compound & symmetry & system & experimental value & method & remark & result \\
\hline
barium lead tin oxide Ba$_{2}$PbSnO$_{6}$ & P4/mmm & - & - & DFT (PBE) & doubtful & density of states within about 0.2 eV of the Fermi level 0.052 states/eV per atom \\
CaLa2Zr & P-3m1 & - & - & optB88-vdW & - & density of states within about 0.2 eV of the Fermi level 1.239 states/eV per atom; mean Fermi velocity 2.597 10⁵ m/s \\
LiNbO3-type ZnGeO$_{3}$ & R3c & - & - & DFT (PBEsol) & - & energy of formation -1.6 eV per atom \\
SnAsGe$_{2}$ & Pmm2 & at 8 GPa & - & DFT-LDA & doubtful & density of states within about 0.2 eV of the Fermi level 0.350 states/eV per atom \\
cerium tin oxide Ce$_{3}$SnO$_{8}$ & C2/m & - & - & DFT (PBEsol) & - & bulk modulus 189 GPa \\
molybdenum oxide MoO$_{3}$ & - & free-standing 2D crystal, +1% biaxial strain in its plane & - & DFT (PBE) & - & theoretical smallest direct gap 2.922 eV \\
scandium indium aluminum nitride Sc$_{3}$InAl$_{2}$N$_{6}$ & C2 & -1% uniaxial strain along [001] & - & r2SCAN meta-GGA & - & mean electron mass 0.49 electron masses \\
ordered In$_{0.5}$Sc$_{0.5}$N & I$\bar{4}$2d & - & - & PET-OMAD-S (machine-learned potential) & - & volume 15 Å³ per atom \\
scandium gold germanide ScAuGe & P4$_{2}$/mmc & - & ScAuGe (P63mc): volume = 18.34 Å³/atom (diffraction) & DFT (PBE) & - & volume 22 Å³ per atom \\
cubic perovskite PbSnO$_{3}$ & - & - & PbSnO3 (Fd-3m): band gap = 2.8 eV (powder, UV-vis diffuse reflectance) & TPSS & - & theoretical smallest direct gap 2.718 eV \\
intermetallic NiRhCo$_{2}$ & P3m1 & on the lattice of RuRhCo2 & - & revTPSS & - & net moment 1.2 μB per atom \\
calcium scandium silicide CaSc$_{2}$Si$_{2}$ & P4mm & - & - & r2SCAN meta-GGA & - & theoretical smallest direct gap 0.717 eV \\
mercury zinc selenide HgZn$_{2}$Se$_{3}$ & Immm & - & - & DFT (PBEsol) & - & lattice constant a 3.811 Å; lattice constant b 5.403 Å; lattice constant c 11.61 Å; density 7.897 g/cm³; mean distance to the nearest neighbour 2.625 Å; shortest distance from Se to its first shell of neighbours 2.586 Å \\
FeSi-type CoGe & - & - & - & AM05 & - & lowest optical phonon at the zone centre (negative if imaginary) 146.2 cm⁻¹ \\
R8 Si & R-3 & +1% uniaxial strain along [0001] & - & Stillinger-Weber (force field) & - & lowest optical phonon at the zone centre (negative if imaginary) 116.6 cm⁻¹ \\
ordered W$_{0.75}$Mo$_{0.25}$O$_{3}$ & Pmm2 & +3% uniaxial strain along [010], other dimensions held & - & DFT (PBEsol) & - & uniaxial stress, positive in tension 9.654 GPa \\